Calculated properties

Q: What does r2SCAN+rVV10 give for the (10-13) face of PbSb4Te7 (space group P-3m1)?
A: The surface energy per unit area is 0.37 J m-2.

Q: What does r²SCAN give for In3PtNa3O8 (space group C2/m)?
A: The formation enthalpy is -1.60 eV/atom.

Q: What does r²SCAN give for Y3Mg (space group P63/mmc)?
A: The atomic volume is 30.6 Å3/atom.

Task: estimate the r²SCAN result for SrGeO3 (strontium germanate) (space group P21/c).
Answer: bulk modulus K 74 GPa
When SrGeO3 (Pm-3m) is measured, the bulk modulus is 203 GPa (powder, synchrotron X-ray diffraction at 22-55 GPa).